{"formula": "Fe4PtPd3", "sg": "P4/mmm", "xc": "EAM (force field)", "lowest optical phonon at the zone centre (negative if imaginary) [cm⁻¹]": 56.15}
{"formula": "Mg3ZnSTe3", "sg": "R3m", "xc": "GGA-PBEsol", "mean electron mass [electron masses]": 0.15}
{"formula": "tetragonal FePt4Zn", "sg": "P4/mmm, No. 123", "xc": "r²SCAN", "volume [Å³ per atom]": 14.5}
{"formula": "triclinic C18H16Cl2N4Pd", "sg": "P-1, No. 2", "case": "under an applied pressure of 1 GPa", "xc": "HSE06+D3", "volume [Å³ per atom]": 9.9, "experimental value": "C18H16Cl2N4Pd (P-1) at ambient pressure: volume = 10.83 Å³/atom (293 K, diffraction)"}